Calculated properties

According to HSE06, SrV2O6 in C2/m has a volume per atom of 16.5 Å³ per atom. Experiment gives SrV2O6 (Pnma) a volume of 12.49 Å³/atom (diffraction).
At the PET-OMAD-S (machine-learned potential) level, BeMg3SeTe3 in #8 shows a lowest Γ-point phonon frequency excluding acoustic modes (imaginary reported as negative) of 34.42 cm⁻¹.